Crystal  Symmetry  System  Functional  Remark  Cell volume per atom [A^3/atom]  lab value
AgAlSTe  R3m  -  SevenNet-l3i5 (machine-learned potential)  -  21.3  -
ordered Ge₀.₆Sn₀.₄Se₀.₄Te₀.₆  I4mm  at 2 GPa  PET-OMat-S (machine-learned potential)  -  27.2  -
GeSi₂O₆  C222  -  r2SCAN+rVV10  -  14.4  -
ordered W₀.₅Mo₀.₅O₃  P2₁/m  -1.6% uniaxial strain parallel to [010]  rev-vdW-DF2  -  12.8  -
CoNiGeSi  P21  -1% biaxial strain in the (001) plane  DFT-PBE  -  11.9  -
Al₄Cu  Ccce  at 7.5 GPa  MACE-MPA-0 (machine-learned potential)  doubtful: it relaxed to a cell whose proportions differ from the given one's by over 8%  15.6  -
AlB2-type TiB2  P6/mmm  -  SevenNet-l3i5 (machine-learned potential)  -  8.6  volume = 8.59 Å³/atom (diffraction)
BaSb2  P21/m  +1.5% biaxial strain in the (001) plane  PET-OMat-S (machine-learned potential)  -  36.7  -
Zn₈Mn₄La  I4/mmm  -  PET-OMat-S (machine-learned potential)  -  15.0  -
ordered Ge₀.₂₅Si₀.₇₅O₂  Immm  +0.75% isotropic strain within the (001) plane  RPBE+D3  -  8.6  -
wurtzite boron nitride  -  +1% isotropic strain within the (0001) plane  DFT-r2SCAN  -  6.0  unstrained BN (F-43m): volume = 5.91 Å³/atom (diffraction)
CdZn2Se3  P3m1  -  PET-OMat-S+D3(BJ) (machine-learned potential)  -  24.6  -
ordered In₀.₆Al₀.₄P  R3m  +2.4% uniaxial strain parallel to [0001]  GFN1-xTB (tight binding)  -  24.7  -
In₃PAsSb  Cm  -  MACE-MPA-0 (machine-learned potential)  -  30.5  -
strontium chromium rhenium oxide (Sr₂CrReO₆)  Fm3̄m  -  DFT-PBEsol  doubtful  11.5  -
sodium tetrahydroxyborate (NaH₄BO₄)  P2₁/c  at 0.5 GPa  PET-OMAD-S+D3(BJ) (machine-learned potential)  -  8.1  NaH4BO4 (P21/c) at ambient pressure: volume = 8.88 Å³/atom (diffraction)
WS3  P4/nmm  -  GFN1-xTB (tight binding)  doubtful: it relaxed to a cell whose proportions differ from the given one's by over 8%  26.8  -
PbLi₂GeS₄  P4̄2₁m  -  DFT-PBEsol  -  21.7  -
antimony trisulfide (Sb₂S₃)  Pnma  -  PBE+D3(BJ)  -  23.4  volume = 24.25 Å³/atom (173 K, diffraction)
GaHg₃N  Pm3̄m  -  DFT-r2SCAN  -  21.7  -
CuK₂AsCl₆  Fm3̄m  -  rev-vdW-DF2  -  24.8  -
ordered Ba₀.₅Sr₀.₅TiO₃  P4/mmm  -  PET-OMAD-S (machine-learned potential)  -  12.2  -
Ag₃LiCl₄  P4̄3m  -3% isotropic strain within the (001) plane  DFT-PBE  -  25.5  -
ordered Hf₀.₂₅Zr₀.₂₅Ti₀.₅O₂  Pm  -  DFT-PBE  -  11.1  -
Ba₃C  P6₃/mcm  +0.5% isotropic strain within the (0001) plane  PET-OMat-S (machine-learned potential)  -  48.0  -
B₂NSb  P6̄m2  -  vdW-DF  -  18.0  -
TaNb₂VO₈  Cmm2  -  DFT-r2SCAN  -  11.6  -
Co₇W  Pmm2  -  PET-OMat-S (machine-learned potential)  -  11.4  -
CuAu-ordered In₀.₅Ga₀.₅Sb  P4̄m2  -1.6% uniaxial strain parallel to [100]  DFT-PBEsol  -  31.3  -
hafnium oxide (HfO₂)  C2/m  -0.8% isotropic strain within the (100) plane  DFT-PBE  -  14.5  unstrained HfO2 (P21/c): volume = 11.53 Å³/atom (diffraction)
Sn₃SO₆  Cmcm  at 2 GPa  SevenNet-0 (machine-learned potential)  -  16.9  -
SiC  P3m1  +1.5% biaxial strain in the (0001) plane  GFN1-xTB (tight binding)  -  11.6  unstrained SiC (51-layer polytype, R3m): volume = 10.34 Å³/atom (diffraction)